First-principles data

compound, space group, case, functional, volume [Å³ per atom], lab value
LuMgTi4Co6, I4/mmm, -, PET-OMat-S (machine-learned potential), 14.0, -
Hf2N2S, Immm, -3.6% uniaxial strain along [010], DFT (PBEsol), 16.2, -
chalcopyrite lithium thioindate, -, -, r2SCAN meta-GGA, 22.8, LiInS2 (Pna21): volume = 22.43 Å³/atom (diffraction)
PdSnSe2, R-3m, -, BLYP, 23.9, -